First-principles data

GaAlN2 [P3m1, #156], uniaxially strained by +1% along [0001]; PBE+D3(BJ); hole effective mass (harmonic mean over directions) 0.607 m_e
Ta2O5 [C2/m], -1% biaxial strain in the (001) plane; r2SCAN; computed VBM–CBM gap 2.55 eV; vs measured: unstrained Ta2O5 (Amm2): band gap = 4.0 eV (powder, diffuse reflectance)